DFT results

## Ti₅TaAl₂C₄ (#164), neutral titanium vacancy (site 1 of 3), cell size N_atoms = 48
N12 results
density of states within about 0.4 eV of the Fermi energy: 0.408 states/eV per atom

## PtNi₃GeSi₃ (#146), antimony replacing germanium, 1-in-4 replacement
HSEsol results
remark: doubtful: the average over energy may be far from the value at the Fermi level itself, and can even change the other way
density of states within about 0.4 eV of the Fermi energy: 0.208 states/eV per atom

## Sc4In3N7 (Imm2), O substituting for N (site 3 of 7), 1 in 14
r2SCAN results
substitutional energy: -2.33 eV

## stibnite Sb2S3 (Pnma), V substituting for Sb (3-fold site), 12.5% V
SCAN+rVV10 results
net μ_spin per cell: 1.998 Bohr magnetons
max. atomic spin moment ms: 1.921 Bohr magnetons

## Y2Co3Rh (R-3m)
PBEsol results
remark: not the ground state
heat of formation: -0.34 eV atom⁻¹

## K₄BeP₂ (#166)
PBEsol results
cell volume per atom: 31.3 A^3/atom
experiment: volume = 32.36 Å³/atom (diffraction)

## VGeO₄ (#109)
LDA results
max. atomic spin moment ms: 0.770 Bohr magnetons

## fergusonite YNbO4 (C2/c), Hf substituting for Nb, 1 in 4
HSE06 results
calculated width of the largest electronic gap close to EF: 4.347 eV
calculated energy separation between the highest filled and lowest empty states: 0.394 eV
net μ_spin per cell: 1 Bohr magnetons
max. atomic spin moment ms: 0.366 Bohr magnetons
experiment: undoped YNbO4 (monoclinic fergusonite, C2/c): band gap = 4.55 eV (powder, UV-vis diffuse reflectance)

## ZrSn₂S₂Se₄ (#8), two-dimensional structure, 1L
HLE17 results
remark: doubtful
ionization potential: 7.62 eV

## Cs₂TcBr₄I₂ (#139), (100) surface, film 3.9 angstroms in thickness
PET-OMAD-S (machine-learned potential) results
surface energy per unit area: 0.12 J/m^2

## Au₁₃Cu₂ (#2), (110) surface, film 7.9 angstroms in thickness
r²SCAN+SOC results
calculated Eg: 0.00 eV

## LaRuIn₄ (#51), (001) surface, film 14.8 angstroms in thickness
PBEsol results
work function Φ: 3.39 eV

## ordered ZnSnP₀.₅Sb₁.₅ (#5), gallium replacing tin, 1-in-8 replacement
LDA results
remark: doubtful: it includes the strain energy of another functional's geometry
substitutional energy: -0.20 eV

## Ni₂AgSn (#40)
PET-MAD-S 1.6 (machine-learned potential) results
cell volume per atom: 14.5 A^3/atom

## MgRh₃In₂ (#164), zinc replacing indium, 1-in-12 replacement
r²SCAN+rVV10+SOC results
density of states within about 0.4 eV of the Fermi energy: 0.293 states/eV per atom

## Mo2Se3Te (P3m1)
r²SCAN+rVV10 results
calculated width of the largest electronic gap close to EF: 0.753 eV
calculated energy separation between the highest filled and lowest empty states: 0.753 eV
experiment: Mo2Se3Te (alloy, P63/mmc): optical gap = 1.42 eV (1 layer, photoluminescence peak)

## KAgRuF₆ (#149), neutral silver interstitial, cell size N_atoms = 27
r2SCAN results
net μ_spin per cell: 5 Bohr magnetons
max. atomic spin moment ms: 1.134 Bohr magnetons

## ZrPtIn (#216), (110) surface, film 4.5 angstroms in thickness
r2SCAN results
density of states within about 0.2 eV of the Fermi energy: 1.178 states/eV per atom

## K₂MgCoH₆ (#147), neutral lithium interstitial defect, cell size N_atoms = 30
HSE06 results
density of states within about 0.4 eV of the Fermi energy: 0.193 states/eV per atom

## K2NaGaAs2, (010) film, about 7 Å thick
PBEsol results
electron affinity: 1.43 eV

## MgAg₂GeSe₄ (#82), zinc replacing silver (site 2 of 2), 1-in-8 replacement
HSE06 results
calculated width of the largest electronic gap close to EF: 1.152 eV
calculated energy separation between the highest filled and lowest empty states: 0.000 eV

## Cu₂HgSnS₃Se (#8), iodine replacing selenium, 1-in-4 replacement
r2SCAN results
a: 8.029 Å
lattice constant b: 8.065 Å
unit-cell parameter c: 6.877 Å
mean dopant-site bond length (CN = 4): 2.881 Å
change in average atomic volume: 2.670 %

## Mg₆Ag₅Sn (#71), arsenic replacing tin, 1-in-4 replacement
r2SCAN results
mean dopant-site bond length (CN = 14): 3.106 Å
change in average atomic volume: -0.796 %

## AuAl (Pnma)
r²SCAN+SOC results
heat of formation: -0.44 eV atom⁻¹
experiment: AuAl (phase not stated): formation enthalpy = -18.5 kcal/mol (298 K)

## MgC2 (P42/mnm), (100) surface, 3.9 Å film
r2SCAN results
electron affinity: 3.19 eV

## SrCa₂Au (#99)
PBEsol results
Debye temperature ΘD from the average sound velocity: 173.0 K

## RuCoGa2 (Fm-3m), (110) surface, 4.1 Å film
r²SCAN+rVV10 results
calculated Eg: 0.00 eV

## SrRu₂SiP (#107), neutral phosphorus-on-ruthenium antisite defect, 25-atom cell, μi = μi(pure element)
MACE-MPA-0 (machine-learned potential) results
E_f: 2.39 eV

## CaZnAl (#12)
r2SCAN results
density of states within about 0.4 eV of the Fermi energy: 0.429 states/eV per atom

## La₃ZnO (#74), neutral oxygen vacancy, 30-atom cell, μi = μi(pure element)
MACE-MPA-0 (machine-learned potential) results
E_f: 6.74 eV

## Ti₂Mn₂VFeAl₂ (#115)
PBEsol results
remark: doubtful
density of states within about 0.4 eV of the Fermi energy: 0.993 states/eV per atom
spin polarisation of the electronic states near the Fermi level: -35.10 %
max. atomic spin moment ms: 2.165 Bohr magnetons

## tantala (#12)
HSE06 results
calculated Eg: 4.73 eV
experiment: Ta2O5 (phase not stated): band gap = 4.0 eV